{"compound": "zinc-blende BeSe", "method": "optB88-vdW", "formation energy [eV/atom]": -0.89}
{"compound": "EuO", "space_group": "Fm-3m", "method": "PBE0", "volume [Å³/atom]": 16.8, "experiment": "volume 17.01 Å³/atom (diffraction)"}
{"compound": "LiF", "space_group": "Fm-3m", "method": "PBE", "lattice constant a [Å]": 4.067, "experiment": "a = 4.03 Å (298 K, x-ray diffraction)"}
{"compound": "Ca10Ge16B6O51", "space_group": "Pba2", "method": "PBE0", "volume [Å³/atom]": 11.4}
{"compound": "MgAl2O4 spinel", "space_group": "Fd-3m", "method": "r2SCANh", "calculated least direct gap [eV]": 7.18}
{"compound": "sursassite (Mn2Al3Si3O11(OH)3)", "method": "PBE+U", "spin moment of Mn [μB]": 4.29}
{"compound": "δ-Y2S3", "space_group": "P21/m", "method": "r2SCAN+rVV10", "volume [Å³/atom]": 23.6, "experiment": "volume 23.57 Å³/atom (293 K, diffraction)"}
{"compound": "Ba2GdInTe5", "space_group": "Cmc21", "method": "HSE06+D3", "volume [Å³/atom]": 34.3, "experiment": "volume 35.32 Å³/atom (153 K, diffraction)"}
{"compound": "chalcostibite CuSbS2", "space_group": "Pnma", "method": "r2SCAN-L", "lattice constant a [Å]": 6.098, "lattice constant b [Å]": 3.800, "lattice constant c [Å]": 14.660, "experiment": "a = 6.021, b = 3.802, c = 14.501 Å (orthorhombic chalcostibite, powder XRD, on the paper's own axes)"}
{"compound": "zinc-blende GaAs", "method": "PBE0", "calculated least direct gap [eV]": 1.88, "experiment": "band gap 1.4 eV (zincblende)"}
{"compound": "cerussite (PbCO3)", "space_group": "Pnma", "method": "LDA", "lattice constant a [Å]": 5.897, "lattice constant b [Å]": 5.102, "lattice constant c [Å]": 8.440, "experiment": "a = 6.141, b = 5.179, c = 8.492 Å (diffraction, on the paper's own axes)"}
{"compound": "YbCl2", "space_group": "Pbca", "method": "MACE-MPA-0 (a learned potential that was trained on PBE), at its own relaxed structure and not DFT's", "formation energy [eV/atom]": -2.48, "experiment": "formation enthalpy -191.1 kcal/mol, or -2.762 eV/atom (298 K)"}
{"compound": "tetragonal rutile SnO2", "method": "rVV10", "remark": "without LO-TO splitting", "highest zone-center phonon [cm-1]": 705, "experiment": "highest zone-centre phonon 776 cm⁻¹ (rutile, B2g Raman)"}
{"compound": "LiGaS2", "space_group": "Pna21", "method": "LAK", "lattice constant a [Å]": 6.587, "lattice constant b [Å]": 7.881, "lattice constant c [Å]": 6.294, "experiment": "a = 6.519, b = 7.872, c = 6.238 Å (diffraction, on the paper's own axes)"}
{"compound": "spinel ZnCr2S4", "method": "r2SCAN, at 300 K with vibrations", "volume [Å³/atom]": 18.0, "experiment": "volume 17.78 Å³/atom (diffraction)"}
{"compound": "rutile OsO2", "method": "PET-MAD (a learned potential that was trained on r2SCAN), at its own relaxed structure and not DFT's", "volume [Å³/atom]": 10.6, "experiment": "volume 10.75 Å³/atom (diffraction)"}
{"compound": "hcp Ho", "method": "PBE+D3", "elastic constant C33 [GPa]": 91.1, "elastic constant C44 [GPa]": 28.0, "elastic constant C66 [GPa]": 28.1, "experiment": "C33 80.15 GPa (α, hcp, single crystal, 300 K, adiabatic), C44 25.7 GPa (hcp, single crystal, 300 K)"}
{"compound": "antifluorite Mg2Ge", "space_group": "Fm-3m", "system": "r2SCAN-optimized structure", "method": "G₀W₀@r2SCAN, plus r2SCAN's shift by spin-orbit coupling", "calculated least direct gap [eV]": 1.86, "experiment": "smallest direct gap 1.64 eV"}
{"compound": "D019 Sc3In", "method": "r2SCAN+D3", "longitudinal speed of sound [km/s]": 5.33, "transverse speed of sound [km/s]": 3.13, "Debye temperature [K]": 365, "experiment": "Debye temperature 343 K (from elastic constants, sound velocity)"}
{"compound": "ErAu", "space_group": "Pm-3m", "method": "MS2", "lattice constant a [Å]": 3.510, "experiment": "a = 3.527 Å (diffraction)"}
{"compound": "famatinite-type Cu3SbSe4", "method": "revPBE", "volume [Å³/atom]": 24.1, "experiment": "volume 22.59 Å³/atom (diffraction)"}
{"compound": "Mn5Si3-type Zr5Si3", "method": "LDA", "formation energy [eV/atom]": -0.88, "experiment": "formation enthalpy -613 kJ/mol"}
{"compound": "δ-NaAsSe2", "system": "at the r2SCAN+rVV10 geometry", "method": "B3LYP", "calculated least direct gap [eV]": 2.09, "experiment": "NaAsSe2 (Pc): band gap 1.75 eV (powder, optical absorption edge)"}
{"compound": "BaEr2ZnO5", "space_group": "Pnma", "method": "PBEsol", "volume [Å³/atom]": 13.2, "experiment": "volume 13.70 Å³/atom (diffraction)"}
{"compound": "Ce7Ni3", "space_group": "P63mc", "method": "PBE+D3", "remark": "it relaxed far from the starting structure", "magnetic moment [μB/atom]": 0.00}
{"compound": "CeCo3B2", "space_group": "P6/mmm", "method": "LAK", "formation energy [eV/atom]": -0.19}
{"compound": "KIO4", "space_group": "I41/a", "method": "r2SCAN+D3", "lattice constant a [Å]": 5.700, "lattice constant c [Å]": 12.369, "experiment": "a = 5.726, c = 12.607 Å (single crystal, 297 K, single-crystal X-ray diffraction)"}
{"compound": "cubic BaZrO3", "space_group": "Pm-3m", "method": "HSEsol", "volume [Å³/atom]": 14.4, "experiment": "volume 14.73 Å³/atom (diffraction)"}
{"compound": "cubic KMnF3", "method": "revPBE", "remark": "in its own antiferromagnetic order", "magnetic moment [μB/atom]": 0.00}
{"compound": "rutile TiO2", "space_group": "P42/mnm", "method": "r2SCAN", "bulk modulus [GPa]": 234, "experiment": "bulk modulus 224 GPa (rutile)"}
{"compound": "Magnéli phase V4O7", "method": "r2SCAN0", "Debye temperature [K]": 726, "experiment": "Debye temperature 729 K"}
{"compound": "CdCl2-type NiCl2", "method": "r2SCAN", "formation energy [eV/atom]": -1.08, "experiment": "formation enthalpy -305.3 kJ/mol (298 K)"}